Al3ZnFeMn3 (P4mm, tetragonal)
functional: r²SCAN
max. atomic moment: 3.32 μB
volume magnetization μ0M: 0.00 T
absolute spin polarisation at the Fermi level: 0.00 %
E(lowest non-FM order) − E(FM): -59 meV per magnetic atom

VNb3 (Fm-3m, cubic)
functional: r2SCAN+rVV10
max. atomic moment: 1.53 μB
volume magnetization μ0M: 0.00 T
absolute spin polarisation at the Fermi level: 0.00 %
E(lowest non-FM order) − E(FM): -46 meV per magnetic atom

Co2ReWP2 (111) surface (Pmn21, orthorhombic)
functional: r²SCAN
E_surf: 2.14 J/m²

CuBe2AlO4 (P-3m1)
functional: r2SCAN+U
density: 4.31 g/cc
energy relative to competing phases: 2 meV per atom

ZnNi6O8 (Fm-3m)
functional: r²SCAN
atomic volume: 11.4 Å3/atom

VSi3 (Cmcm)
functional: r²SCAN
magnetic moment: 0.00 μB per atom

WRb2S4 (P21/m, monoclinic)
functional: HSE06+D3
atomic volume: 28.8 Å3/atom
lab value: WRb2S4 (Pnma): volume 29.87 Å³/atom (diffraction)

BeMg2AsBr3 (P-3m1, trigonal), hydrogen interstitial
functional: the study of a defect (r2SCAN+rVV10, against HSE06's band edges)
formation energy of the defect with the Fermi level at mid-gap, under growth conditions that favour it: 1.72 eV

AgMnSn6O16 (Pmmm)
functional: HSE
calculated Eg: 0.00 eV

In2Y3RbSe6 (P-1, triclinic)
functional: r2SCAN+rVV10
bulk modulus K: 26 GPa

Nb2Sn2O7 (P-1, triclinic)
functional: r2SCAN+rVV10
atomic volume: 14.2 Å3/atom

La2Ni2O5 (C2/c), (011) surface, on: anion
functional: r2SCAN+U
ΔE_H* (anion site): -1.05 eV

ZnCo4La (Cmmm, orthorhombic)
functional: r²SCAN
calculated Eg: 0.00 eV

ordered In0.8Al0.2Sb0.2As0.8 (110) surface (I-4, tetragonal)
functional: r²SCAN
E_surf: 0.67 J/m²

Ba2PtH4 (Pnma)
functional: r2SCAN+rVV10
magnetic moment: 0.00 μB per atom

TiRuO4 (Cmmm), (100) surface
functional: r²SCAN
E_surf: 0.88 J/m²

Sn26Pd27Ti25 (R3, rhombohedral)
functional: r²SCAN
ΔEf: -0.59 eV atom⁻¹

In2Tl2SiS6 (I4/mcm, tetragonal)
functional: r2SCAN+rVV10
magnetic moment: 0.00 μB per atom

Ti5Ge4 (P63/mcm, hexagonal)
functional: r²SCAN
energy relative to competing phases: 21 meV per atom
density of states at the Fermi energy: 0.53 per eV per atom

ordered CaHf0.5Ti0.5O3 (P21/c, monoclinic)
functional: r2SCAN+U
modulus of elasticity in shear: 105 GPa
modulus of elasticity in tension: 263 GPa

Ta5LaO14 (Pmma, orthorhombic)
functional: HSE
calculated Eg: 4.30 eV

V5S8 (C2/m, monoclinic), compare: elements
functional: RPBE
electronic band gap from the Hammer–Hansen–Nørskov (RPBE) functional: 0.00 eV

Zn2Ni3Lu6 (I4/mmm, tetragonal)
functional: r²SCAN
density: 10.39 g/cc
energy relative to competing phases: 32 meV per atom
cohesive energy: 4.26 eV atom⁻¹
density of states at the Fermi energy: 0.65 per eV per atom

Ca3CdO4 (Pm-3m), (310) surface
functional: r²SCAN
E_surf: 1.10 J/m²